Calculated properties

compound; symmetry; system; observed; functional; result
GaAl2As3; P3m1; -; -; PBEsol; "lattice parameter a 4.014 Å; cell parameter along the c axis 9.827 Å; density 4.221 g/cc; ⟨d_NN⟩ 2.456 Å; distance from arsenic to the closest atom in its first coordination shell 2.454 Å; maximum first-shell bond length around arsenic 2.463 Å"
BaAg2SnS4; I222; -0.5% biaxial strain in the (001) plane; "BaAg2SnS4 (I222): a = 6.885, b = 7.122, c = 8.136 Å (single crystal, single-crystal X-ray diffraction, on the paper's own axes); unstrained BaAg2SnS4 (orthorhombic, I222): density 5.003 g/cm³ (single crystal, X-ray density)"; r2SCAN; "lattice parameter a 6.814 Å; unit-cell parameter b 7.197 Å; cell parameter along the c axis 8.236 Å; density 4.934 g/cc; ⟨d_NN⟩ 2.530 Å; distance from sulfur to the closest atom in its first coordination shell 2.403 Å"
θ-tantalum mononitride; P-6m2; -; "a = 2.934, c = 2.883 Å (powder XRD refinement); TaN (hexagonal, P-62m): density 14.1 g/cm³ (directly measured, not X-ray density)"; PBEsol; "lattice parameter a 2.923 Å; cell parameter along the c axis 2.871 Å; density 15.23 g/cc; ⟨d_NN⟩ 2.216 Å; distance from nitrogen to the closest atom in its first coordination shell 2.216 Å; maximum first-shell bond length around nitrogen 2.216 Å"
cesium scandium molybdate (CsScMo2O8); P-3m1; -0.5% uniaxial strain along [1-100]; -; PBE; "lattice parameter a 5.861 Å; cell parameter along the c axis 8.412 Å; density 3.291 g/cc; ⟨d_NN⟩ 1.931 Å; distance from scandium to the closest atom in its first coordination shell 2.100 Å; maximum first-shell bond length around scandium 2.104 Å"
inverse spinel magnesium gallate; Imma; -; MgGa2O4 (spinel, Fd-3m): density 5.317 g/cm³ (single crystal, X-ray density); r2SCAN; "lattice parameter a 5.815 Å; unit-cell parameter b 5.898 Å; cell parameter along the c axis 8.241 Å; density 5.352 g/cc; ⟨d_NN⟩ 1.907 Å; distance from gallium to the closest atom in its first coordination shell 1.855 Å"
Li8CoO6; P63cm; -; -; PBE; "lattice parameter a 5.527 Å; cell parameter along the c axis 10.87 Å; density 2.431 g/cc; ⟨d_NN⟩ 1.914 Å"
Hf3Nb3Al2C4; P-3m1; +1.5% uniaxial strain along [0001]; -; PBE; "lattice parameter a 3.204 Å; cell parameter along the c axis 19.67 Å; density 8.701 g/cc; ⟨d_NN⟩ 2.343 Å; distance from niobium to the closest atom in its first coordination shell 2.189 Å; maximum first-shell bond length around niobium 2.275 Å"
V2W2CN3; Pmm2; -1% biaxial strain in the (001) plane; -; PBEsol; "lattice parameter a 2.723 Å; unit-cell parameter b 2.791 Å; cell parameter along the c axis 9.725 Å; density 11.77 g/cc; ⟨d_NN⟩ 2.099 Å; distance from tungsten to the closest atom in its first coordination shell 2.099 Å"